| compound | symmetry | system | theory | remark | result | experiment |
|---|---|---|---|---|---|---|
| In3GaAlP5 | R3m | (11-20) surface, 8.1 Å film | LAK | - | electron affinity (EA) 3.8 eV | - |
| Ir2Pt2GeSi3 | Pm | - | PBE | - | electronic density of states near the Fermi level (within about 0.4 eV) 0.170 states/eV per atom | - |
| HfSSe | Cm | free-standing 2D crystal, 1-layer slab | PBE0@PBE | - | theoretical minimum direct band gap 2.389 eV | - |
| alpha-molybdenum trioxide | - | free-standing 2D crystal, 1-layer slab | PBE | doubtful: it includes the strain energy of another functional's geometry | ΔE$_{f}$ -1.9 eV per atom | - |
| SrAgCuSi | R3m | - | LDA | - | electronic density of states near the Fermi level (within about 0.2 eV) 0.337 states/eV per atom; mean Fermi velocity ⟨v$_{F}$⟩ 7.160 10⁵ m/s | - |
| ordered Al$_{2}$Ge$_{0.5}$Si$_{0.5}$S$_{5}$ | Pmn2$_{1}$ | neutral vacancy on the S sublattice (site 5 of 8), cell size N$_{atoms}$ = 32 | PBE | - | mean outward NN displacement Δr around the defect -0.087 angstrom; largest host-atom relaxation distance 0.495 angstrom | - |
| Ba$_{3}$GaN$_{3}$(0001) slab | P6$_{3}$/m | slab thickness = 11.4 Å | PBEsol | - | average nearest-neighbor distance 2.228 angstrom; slab thickness between the outermost nuclei 8.540 angstrom; shortest interatomic distance 1.915 angstrom | - |
| ordered Cs$_{0.5}$Rb$_{0.5}$AgF$_{3}$ | I422 | - | PBEsol | - | ΔE$_{f}$ -1.9 eV per atom | - |
| ordered W$_{0.5}$Mo$_{0.5}$Te$_{2}$ | Pmn2$_{1}$ | free-standing 2D crystal, 3L | r²SCAN | - | electronic density of states near the Fermi level (within about 0.2 eV) 0.199 states/eV per atom | - |
| tungsten mononitride (WN) | P6$_{3}$/mmc | Bi substitutional on W (site 1 of 2), 6.25% Bi doping | r2SCAN+rVV10 | doubtful: differences from other cells or methods may come from unequal k-meshes, smearings or other settings | electronic density of states near the Fermi level (within about 0.4 eV) 0.337 states/eV per atom | - |
| rhombohedral Al4C3 | R-3m | (11-20) surface, 8.3 Å film | r²SCAN | - | surface energy per unit area 2.0 J m⁻² | - |
| ordered W$_{0.5}$Mo$_{0.5}$SSe | Cm | free-standing 2D crystal, 3L | optB88-vdW | - | theoretical minimum direct band gap 0.395 eV | W0.5Mo0.5SSe (alloy, P63/mmc): optical gap 1.74 eV (nanostructure, UV-Vis absorbance) |
| CsCl-type AlRu(110) slab | - | slab thickness = 8.5 Å | RPBE | doubtful: it includes the strain energy of another functional's geometry | surface energy per unit area 2.1 J m⁻² | - |
| Bi$_{5}$SbSeTe$_{8}$ | Cm | - | MACE-MPA-0+D3(BJ) (machine-learned potential) | - | ΔE$_{f}$ -0.3 eV per atom | - |
| wurtzite magnesium telluride(11-20) slab | - | slab thickness = 9.1 Å | PBE0@PBE | - | theoretical minimum direct band gap 4.164 eV | bulk MgTe (β, wurtzite, P63mc): band gap 3.49 eV (direct) |
| CdHgZnS$_{3}$ | P3m1 | Ag substitutional on Cd (site 2 of 2), 16.7% Ag doping | r²SCAN | - | unit-cell parameter a 4.016 angstrom; lattice constant c 20.12 angstrom; average distance from the impurity site to the 4 nearest atoms 2.501 angstrom; relative change in mean atomic volume -0.856 % | - |